DFT results

compound, symmetry, case, functional, result, observed
Sr₃LaAg₄ intermetallic, R-3m, -, PET-OMAD-S (machine-learned potential), bulk modulus 36 GPa, -
spinel CdAl2O4, Fd-3m, at 4 GPa, DFT-PBEsol, CBM effective mass 0.31 m_e, -
CaB₂Te₄, I4/m, -, PET-OMAD-S (machine-learned potential), ΔE_f -0.13 eV/atom, -
bct Sn, I4/mmm, -, DFT (r2SCAN), elastic Debye temperature θ_D 139.7 K, "Sn (I41/amd): Debye temperature = 200 K (calorimetric, limit T to 0 K)"
ScHfCoNi, F-43m, -, hybrid DFT (HSE06), density of states within about 0.2 eV of the Fermi energy 0.519 states/eV per atom; average Fermi velocity 5.392 10⁵ m/s, -
Ti₂W₂STe₇, P3m1, -, hybrid DFT (HSE06), calculated VBM–CBM gap 0.00 eV, -
Pb₂HfZrO₆ (lead hafnium zirconium oxide), P4/mmm, -, hybrid DFT (HSE06), calculated VBM–CBM gap 3.53 eV, -
CaTi₂O₅ (calcium titanium oxide), P-1, lattice parameters set to CaGe₂O₅ values, hybrid DFT (HSE06), calculated lowest direct bandgap 4.666 eV; median optical transition energy 8.775 eV, -
Cr₂Co₈In₅Ga intermetallic, I4/mmm, -, PBEsol+DMFT, maximum dynamically screened moment of a d shell in the paramagnetic state 2.338 μ_B; maximum instantaneous local moment of a d shell 2.958 μ_B, -
Pb2CdSnTe4, Cmmm, -, PET-MAD-S 1.6 (machine-learned potential), Hill-averaged shear modulus G_H 19.78 GPa; Hill-averaged Young's modulus 50.95 GPa; Poisson's ratio from the Hill-averaged bulk and shear moduli 0.288; longitudinal acoustic velocity (polycrystalline average) 3.015 km/s; transverse acoustic velocity v_T in polycrystalline form 1.644 km/s; elastic Debye temperature θ_D 170.6 K, -
SrTa₄O₁₁ (strontium tantalum oxide), P6₃22, "ε_[1-100] = -1%, uniaxial", DFT-PBEsol, cell volume per atom 13.0 A^3/atom, "unstrained SrTa4O11 (P6322): volume = 13.05 Å³/atom (295 K, diffraction)"
Ni₅Cu₃In₄ intermetallic, P3m1, at a pressure of 8 GPa, DFT-PBEsol, density of states within about 0.4 eV of the Fermi energy 0.518 states/eV per atom, -